According to GGA-PBEsol, BeZnTe2 (P-4m2) (-1.5% biaxial strain in the (001) plane) has a lattice parameter along the a axis of 4.057 Å, a c-axis lattice parameter of 5.963 Å, a mass density of 5.576 g/cc, an average distance from each atom to its closest neighbor of 2.482 Å, a min. Be–1NN distance of 2.444 Å and a distance from beryllium to the furthest atom in its first coordination sphere of 2.444 Å.
According to r²SCAN50, AgNCO (Pm) has a computed band gap Eg of 5.95 eV.
According to GGA-PBEsol, NaLiAgF₆ (sodium lithium silver fluoride) (P-31c) has a V/N of 12.9 Å^3/atom.
At the MACE-MPA-0 (machine-learned potential) level, Sc5Sb4Te (Immm) shows a V/N of 25.6 Å^3/atom.
According to MN15, Pb₂NiF₆ (lead nickel fluoride) (P-3m1) (on the lattice of Ba2NiF6) has a magnetic moment per atom of 0.22 Bohr magnetons per atom.
According to GGA-PBEsol, Rb₂PdSSe (Imm2) has a V/N of 27.1 Å^3/atom.
At the HSE level, Mn2PtPdNi2 (P4/mmm) shows a computed band gap Eg of 0.00 eV.
At the vdW-DF-C09 level, tetragonal barium metatitanate (P4mm) (+1.2% uniaxial strain along [110]) shows a total energy per atom referenced to zero strain of 1.660 meV per atom and a longitudinal stress in uniaxial tension (+) or compression (−) of 3.314 GPa.
At the PBE0+SOC level, C4H4TlI3N2 (P-1) (-1.5% uniaxial strain along [010]) shows a computed minimum direct energy gap of 3.433 eV.
At the TASK level, PbZn₂O₃ (lead zinc oxide) (Immm) shows a hole effective mass (harmonic mean over directions) of 0.963 mₑ.
At the r²SCAN level, Nb₂WVSe₈ (niobium tungsten vanadium selenide) (Cmmm) shows a V/N of 22.7 Å^3/atom.
According to r²SCAN, FrLiHgTe₂ (francium lithium mercury telluride) (I-4m2) has a V/N of 35.2 Å^3/atom.
At the GGA-PBEsol level, MgSiO3 (P21/c) (+2% biaxial strain in the (100) plane) (remark: doubtful) shows a hole effective mass (harmonic mean over directions) of 6.040 mₑ.
At the PET-OMat-S (machine-learned potential) level, intermetallic FePt₄Zn (P4/mmm) shows a V/N of 14.7 Å^3/atom.
At the GAM level, In₄NSb₃ (R3m) (at 4.5 GPa) shows a DOS near EF (about ±0.2 eV) of 0.178 states/eV per atom.
According to rVV10, V₂ReS₄Se₂ (P3m1) (on the lattice of Ta2ReS4Se2) has an average distance from each atom to its closest neighbor of 2.471 Å and a mean distance between the vanadium site and the 6 closest atoms of 2.434 Å.
According to SCAN, intermetallic V₅Ru (P4/mmm) (remark: doubtful: it includes the strain energy of another functional's geometry) has a formation energy per atom of -0.26 eV atom⁻¹.
According to GGA-PBEsol, Al3BNP3 (Cm) (-1% biaxial strain in the (010) plane) has a computed minimum direct energy gap of 0.227 eV.
At the MACE-MPA-0+D3(BJ) (machine-learned potential) level, Mo₃WSe₈ (molybdenum tungsten selenide) (R3m) shows a V/N of 20.4 Å^3/atom.
According to r²SCAN, Ca₂Cu₂ZnO₂S₂ (I4/mmm) (+1.5% biaxial strain in the (100) plane) has an average electron effective mass of 0.25 mₑ.
According to r²SCAN, Hf₂Zr₅C₃N₄ (R3m) (at 12 GPa) has a computed band gap Eg of 0.00 eV.
At the r²SCAN level, Zr₆CrSb₂ (zirconium chromium antimonide) (P-62m) (-1% uniaxial strain along [1-100]) shows a lattice parameter along the a axis of 7.742 Å, a c-axis lattice parameter of 3.699 Å, a mass density of 7.230 g/cc, an average distance from each atom to its closest neighbor of 2.832 Å, a min. Cr–1NN distance of 2.596 Å and a distance from chromium to the furthest atom in its first coordination sphere of 2.641 Å.
According to LDA, Cu₂ZnGeS₂Se₂ (C2) (remark: doubtful: it includes the strain energy of another functional's geometry) has a formation energy per atom of -0.42 eV atom⁻¹.
At the LDA level, CdHgSe₂ (cadmium mercury selenide) (P4/mmm) shows a DOS near EF (about ±0.4 eV) of 0.419 states/eV per atom.
At the HSE06+BSE level, KTaO3 (Pm-3m) (+1.5% shear strain between [110] and [001]) shows a refractive index at 589 nm including excitonic effects of 2.375. When unstrained KTaO3 (Pm-3m) is measured, the refractive index is 2.14 (single crystal, long-wavelength electronic limit n_inf, extrapolated).
According to MACE-MPA-0 (machine-learned potential), Ba₂MgB₂O₆ (R-3m) has a V/N of 13.1 Å^3/atom. When it is measured, the volume is 12.38 Å³/atom (diffraction).
At the r²SCAN level, Te (P3121) (+3.6% shear strain between [11-20] and [1-100]) shows a computed band gap Eg of 0.46 eV. In the lab, unstrained Te (P3121) shows a band gap of 0.33 eV (0 K, direct).
At the HSE level, ZrCoGe (Pnma) (-0.5% biaxial strain in the (001) plane) shows a DOS near EF (about ±0.4 eV) of 0.457 states/eV per atom, a total energy per atom referenced to zero strain of 0.743 meV per atom and an avg. in-plane stress (+ = tension) of -1.508 GPa.
According to HISS+SOC, intermetallic NbW₇ (P4/mmm) (at 16 GPa) has a V/N of 15.3 Å^3/atom.
At the SCAN+rVV10 level, PbCd2SeTe2 (P3m1) (at 2 GPa) shows an average electron effective mass of 0.65 mₑ.
At the MACE-MPA-0 (machine-learned potential) level, SrCoNiP2 (F222) (F222 order) shows a bulk modulus K of 71 GPa.
At the r²SCAN level, LiScTaCoCu₂Al₃ (Pm) (-1.6% biaxial strain in the (001) plane) shows a distance from lithium to the furthest atom in its first coordination sphere of 3.032 Å and a relative change in the (001) interplanar spacing of 1.633 %.